Simulation summary

## YScAlN3 (P3m1)
PBEsol results
remark: without LO-TO splitting
top zone-centre optical mode: 660 1/cm

## YAlN2 (P3m1), P = 6 GPa
PET-OMAD-S (machine-learned potential) results
remark: without LO-TO splitting
top zone-centre optical mode: 733 1/cm

## ordered Si0.5Ge0.25Sn0.25 (Pmm2), (001) plane strained biaxially by +1.5%
rev-vdW-DF2 results
remark: without LO-TO splitting
top zone-centre optical mode: 416 1/cm

## rocksalt zinc monoxide
PBE results
remark: without LO-TO splitting
top zone-centre optical mode: 211 1/cm
measured: ZnO (P63mc): highest zone-centre phonon 552 cm⁻¹ (the silent B1 mode, at 10 K, by inelastic neutron scattering, on a single crystal)